{"compound": "ErPdSb", "space_group": "F-43m, #216", "method": "HSE06 hybrid DFT", "remark": "4f levels left out", "calculated direct band gap [eV]": 1.28, "calculated band gap including spin-orbit coupling [eV]": 0.36, "experiment": "band gap 0.28 eV (polycrystal, Arrhenius slope of high-temperature resistivity)"}